DFT results

KLiS2 (P63/mmc) by GW (G₀W₀@PBEsol) → calculated direct band gap 3.390 eV
CaSnO₃ (R-3, #148), at 6 gigapascals by PBE+D3(BJ) → calculated direct band gap 3.248 eV
cubic HfO₂ by GW (G₀W₀@PBE) → calculated direct band gap 5.326 eV [measured: HfO2 (monoclinic, P21/c): smallest direct gap 5.61 eV (powder, 300 K, diffuse reflectance)]
BiAlO₃ (R-3c, #167) by DFT-LDA → calculated direct band gap 2.623 eV
InGa₂P₃ (Imm2, #44), (001) plane strained biaxially by +1% by DFT (PBEsol) → calculated direct band gap 1.175 eV
ZrMo₂O₈, 2D form, in-plane strain: +1%, biaxial by DFT (PBE) → calculated direct band gap 3.297 eV
ZrTiO4 (Cmmm) by GW (G₀W₀@PBEsol) → calculated direct band gap 3.684 eV [measured: ZrTiO4 (alloy, Pbcn): band gap 3.65 eV (diffuse reflectance at room temperature)]
In3GaSe3S (P3m1), +1.6% biaxial strain in the (0001) plane, other dimensions held by HSE06@PBE → calculated direct band gap 0.764 eV
BP (P-6m2, #187) by rev-vdW-DF2 → calculated direct band gap 0.804 eV [measured: BP (F-43m): smallest direct gap 4.25 eV (film, photo- and electroreflectance)]
antifluorite Mg₂Pb, at 3 gigapascals by HSE06+D3(BJ) → calculated direct band gap 1.068 eV
Li₃AsTe₄ (I-42m, #121) by HSE06@PBE → calculated direct band gap 1.345 eV
BiSbS₃ (Cm, #8) by HSE06@PBE → calculated direct band gap 0.807 eV
zinc-blende SnC by GW (G₀W₀@LDA) → calculated direct band gap 1.384 eV
hexagonal Li₃P, (0001) plane strained biaxially by +2% by GW (G₀W₀@PBEsol) → calculated direct band gap 2.959 eV
K₂VAsO₆ (Fm-3m, #225), at 9 gigapascals by DFT (PBE) → calculated direct band gap 0.712 eV
SiGe (Imm2, #44), (001) plane strained biaxially by -1.5% by r2SCAN meta-GGA → calculated direct band gap 0.712 eV
WMoO6 (Amm2), +2.25% shear strain between [010] and [001] by AM05 → calculated direct band gap 1.565 eV
In₂AlP₃ (P3m1, #156) by PBE+D3(BJ) → calculated direct band gap 1.183 eV
Ge9Si (R3m), -1% uniaxial strain along [11-20] by DFT-LDA (remark: doubtful: the gap is so narrow that the bands may be crossed or inverted) → calculated direct band gap 0.171 eV
ilmenite-type MgSnO₃ (R-3, #148) by DFT-LDA → calculated direct band gap 3.130 eV
ZrGeSi2O8 (C2/m), +0.8% biaxial strain in the (001) plane by HSE06@PBE → calculated direct band gap 5.104 eV
cubic double perovskite Sr₂MgWO₆ by PBE0@PBE → calculated direct band gap 5.418 eV [measured: Sr2MgWO6 (I4/m): optical gap 3.6 eV (at room temperature, from the onset of optical absorption)]
θ-Al2O3 (C2/m), +1.6% biaxial strain in the (001) plane, other dimensions held by HSE06@PBE → calculated direct band gap 6.411 eV [measured: unstrained Al2O3 (α (corundum), R-3c): band gap 9.0 eV (approximate value)]
K₂SnO₃ (Pnma, #62), (100) plane strained biaxially by +1.5% by DFT (PBE) → calculated direct band gap 2.368 eV